DFT results

crystal	space group	method	result	observed
CuMnTiO4	Imma	DFT-r2SCAN	largest spin moment on one atom 3.870 μB	-
perovskite CdSnO3	-	AM05	calculated smallest direct gap 0.880 eV	optical gap 3.0 eV (at an unstated temperature)